DFT results

compound; space group; case; lab value; functional; remark; electron affinity χ [eV]
Ag2RaS4Sn; No. 23; (010) surface plane, 10.8 Å slab; -; HSE12s; -; 3.83
AlGaSe3; -; neutral V(Se) defect (next to 2 Al and 1 Ga) in a sheet, simulation box of 60 atoms; -; r2SCAN+D3(BJ)-ATM; doubtful; 4.00
AgCl6InRb; No. 5; (100) surface plane, 13.8 Å slab; -; HSE; -; 6.48
HfPdSi; No. 11; (010) surface plane, 3.9 Å slab; -; GGA-PBEsol; -; 4.39
N2S2SeY4; No. 12; (010) surface plane, 7.6 Å slab; -; HISS; -; 2.45
HgMg2S3; No. 43; (010) surface plane, 6.1 Å slab; -; SCAN+rVV10; -; 3.71
Br6Cs2Mn; No. 225; (110) surface plane, 11.2 Å slab; -; HSE; -; 5.82
CdZnS2; Pmc21; (010) surface, 6.9 Å film; -; GGA-PBEsol; -; 3.91
zirconium diselenide; No. 166; sheet, 4-layer slab; ZrSe2 (P-3m1): electron affinity = 5.02 eV ((001) face, photoemission threshold minus known band gap); vdW-DF-cx; -; 5.28
HfSe4Te; No. 12; sheet, 2-layer slab; -; rVV10; -; 4.89
H6IrNaRa; No. 216; (110) surface plane, 11.2 Å slab; -; HISS+SOC; -; 1.08
UB2O6; C2; sheet, 3 layers; -; r2SCAN+D3(BJ); -; 5.57